Calculated properties

[hybrid DFT (HSE06)] chalcopyrite CuGaS2, Na incorporated on the Cu sublattice, 1 in 10: theoretical max. energy gap near EF = 2.195 eV, theoretical highest occupied to lowest unoccupied eigenvalue gap = 2.195 eV; vs experiment: undoped CuGaS2 (chalcopyrite, I-42d): band gap = 2.4 eV (300 K)
[DFT (r2SCAN)] Ge3Si3N8 (space group P-6): theoretical max. energy gap near EF = 3.762 eV, theoretical highest occupied to lowest unoccupied eigenvalue gap = 3.762 eV
[DSH] In2 Mo1 O8 Sn1 (space group Cmmm), neutral Sn-on-In antisite, 24-atom cell (remark: doubtful: the run may have ended in a false, metastable or unconverged electronic or spin state): theoretical max. energy gap near EF = 1.409 eV, theoretical highest occupied to lowest unoccupied eigenvalue gap = 0.000 eV, total spin moment ms of the cell = 0.000 μB, highest spin magnetic moment among all atomic sites = 0.492 μB
[HSEsol] Ir1 O4 Rb3 (space group I4/mmm), Rh incorporated on the Ir sublattice, 1 in 4 (remark: doubtful): theoretical max. energy gap near EF = 1.048 eV
[MN12-SX] Al5 As2 Ga2 P5 (space group Cm): theoretical max. energy gap near EF = 2.052 eV, theoretical highest occupied to lowest unoccupied eigenvalue gap = 2.052 eV
[DFT (PBEsol)] Ge1 In1 N3 Zn1 (space group P21), Si incorporated on the Ge sublattice, 1 in 6: theoretical max. energy gap near EF = 1.013 eV, theoretical highest occupied to lowest unoccupied eigenvalue gap = 1.013 eV
[DD-RSH-CAM] Br3 Hg2 Te1 (space group P21/c): theoretical max. energy gap near EF = 3.095 eV, theoretical highest occupied to lowest unoccupied eigenvalue gap = 3.095 eV; vs experiment: band gap = 2.03 eV (optical absorption edge)
[DD-r2SCANH] Mo1 O2 (space group R3m), Se incorporated on the O sublattice (site 1 of 2), 1 in 24: theoretical max. energy gap near EF = 1.227 eV, theoretical highest occupied to lowest unoccupied eigenvalue gap = 1.227 eV
[DD-r2SCANH] Al1 As6 Ga3 In2 (space group Pmm2): theoretical max. energy gap near EF = 1.097 eV, theoretical highest occupied to lowest unoccupied eigenvalue gap = 1.097 eV
[hybrid DFT (HSE06)] Cu2 O8 Ti3 (space group C2/m), Nb incorporated on the Ti sublattice (site 1 of 2), 1 in 6 (remark: not the ground state): theoretical max. energy gap near EF = 2.324 eV, theoretical highest occupied to lowest unoccupied eigenvalue gap = 0.000 eV, total spin moment ms of the cell = 3 μB, highest spin magnetic moment among all atomic sites = 0.720 μB
[PBEsol+D3(BJ)] Se1 Te2 Zn3 (space group Pmm2), Bi incorporated on the Te sublattice (site 2 of 3), 1 in 8: theoretical max. energy gap near EF = 0.243 eV, theoretical highest occupied to lowest unoccupied eigenvalue gap = 0.000 eV
[DFT (PBEsol)] CaGeO3 perovskite (space group Pnma), Sn incorporated on the Ge sublattice, 1 in 8: theoretical max. energy gap near EF = 2.340 eV, theoretical highest occupied to lowest unoccupied eigenvalue gap = 2.340 eV
[DFT (PBEsol)] Ca4 N4 Ti1 (space group P-1), As incorporated on the N sublattice (site 2 of 4), 1 in 16: theoretical max. energy gap near EF = 1.358 eV, theoretical highest occupied to lowest unoccupied eigenvalue gap = 1.358 eV
[hybrid DFT (HSE06)] Al2 Mg1 O4 (space group I41/amd), As incorporated on the O sublattice, 1 in 16: theoretical max. energy gap near EF = 2.835 eV, theoretical highest occupied to lowest unoccupied eigenvalue gap = 0.000 eV
[hybrid DFT (HSE06)] Cr5 K1 Se8 (space group C2/m), neutral Se vacancy (site 3 of 4), 28-atom cell: theoretical max. energy gap near EF = 0.409 eV, theoretical highest occupied to lowest unoccupied eigenvalue gap = 0.298 eV, total spin moment ms of the cell = 32 μB, highest spin magnetic moment among all atomic sites = 3.547 μB
[PBE0] GaSb-I: theoretical max. energy gap near EF = 1.497 eV, theoretical highest occupied to lowest unoccupied eigenvalue gap = 1.497 eV; vs experiment: band gap = 0.75 eV (zincblende, 300 K, direct)
[TASK] chalcopyrite-type ZnGeP2, Cd incorporated on the Ge sublattice, 25% Cd: theoretical max. energy gap near EF = 1.209 eV, theoretical highest occupied to lowest unoccupied eigenvalue gap = 0.000 eV; vs experiment: undoped ZnGeP2 (chalcopyrite, I-42d): band gap = 2.2 eV (298 K)
[GW (G₀W₀@r2SCAN)] β-KSiH3 (space group Pnma): theoretical max. energy gap near EF = 4.373 eV, theoretical highest occupied to lowest unoccupied eigenvalue gap = 4.373 eV
[HSE06+D3(BJ)] ordered WS0.5Se1.5 (space group Pmm2), Sb incorporated on the Se sublattice (site 1 of 3), 1 in 12: theoretical max. energy gap near EF = 0.924 eV, theoretical highest occupied to lowest unoccupied eigenvalue gap = 0.000 eV
[hybrid DFT (HSE06)] K2 S4 Sb1 Y1 (space group P2/m), neutral Cu at an interstitial site, 32-atom cell (remark: doubtful): theoretical max. energy gap near EF = 0.937 eV
[rMS-RPBEl] MgMn2P2O8F2 (space group P-1), neutral Mn vacancy (site 2 of 2), 30-atom cell: theoretical max. energy gap near EF = 0.802 eV, theoretical highest occupied to lowest unoccupied eigenvalue gap = 0.000 eV
[DFT (PBEsol)] KNaGdTaO5 (space group P4/nmm), Cl substituting for O (6-fold site), 1 in 20: theoretical max. energy gap near EF = 1.974 eV, theoretical highest occupied to lowest unoccupied eigenvalue gap = 0.504 eV
[hybrid DFT (HSE06)] ordered Mg0.25Zn0.75S (space group P3m1): theoretical max. energy gap near EF = 3.493 eV, theoretical highest occupied to lowest unoccupied eigenvalue gap = 3.493 eV; vs experiment: Mg0.25Zn0.75S (alloy, P63mc): band gap = 3.95 eV (film, 300 K, optical transmission)
[hybrid DFT (HSE06)] Cd1 Hg5 Te6 (space group P1), neutral Hg-on-Te antisite (site 6 of 6), 24-atom cell: theoretical max. energy gap near EF = 0.365 eV, theoretical highest occupied to lowest unoccupied eigenvalue gap = 0.365 eV
[DD-PBE0] rock salt SrO (space group Fm-3m), W incorporated on the Sr sublattice, 1 in 16 (remark: doubtful: the moment doesn't fit the electron count, so bands are partly filled on this k-mesh): theoretical max. energy gap near EF = 2.595 eV, theoretical highest occupied to lowest unoccupied eigenvalue gap = 0.000 eV, total spin moment ms of the cell = 2.492 μB, highest spin magnetic moment among all atomic sites = 2.092 μB; vs experiment: undoped SrO (Fm-3m): band gap = 5.8 eV
[r2SCAN+rVV10] Al5 As7 In2 (space group Cm): theoretical max. energy gap near EF = 1.621 eV, theoretical highest occupied to lowest unoccupied eigenvalue gap = 1.621 eV
[AK13] ordered In0.625Ga0.25Al0.125N (space group P3m1), As incorporated on the N sublattice (site 2 of 8), 1 in 24: theoretical max. energy gap near EF = 0.213 eV, theoretical highest occupied to lowest unoccupied eigenvalue gap = 0.213 eV
[PBE0+SOC] In3Ga5Te4Se4 (space group Pm): theoretical max. energy gap near EF = 1.736 eV, theoretical highest occupied to lowest unoccupied eigenvalue gap = 1.736 eV
[DD-RSH-CAM] ordered In0.25Al0.75P0.25As0.75 (space group Pmm2): theoretical max. energy gap near EF = 2.009 eV, theoretical highest occupied to lowest unoccupied eigenvalue gap = 2.009 eV
[HSE12] As1 Ga7 P6 (space group R3m), Ge incorporated on the Ga sublattice (site 6 of 7), 1 in 21: theoretical max. energy gap near EF = 1.604 eV, theoretical highest occupied to lowest unoccupied eigenvalue gap = 0.000 eV
[hybrid DFT (HSE06)] Al6 As1 P5 (space group C222): theoretical max. energy gap near EF = 2.146 eV, theoretical highest occupied to lowest unoccupied eigenvalue gap = 2.146 eV
[optB88-vdW] ordered ZnS0.25Se0.5Te0.25 (space group Amm2): theoretical max. energy gap near EF = 0.530 eV, theoretical highest occupied to lowest unoccupied eigenvalue gap = 0.530 eV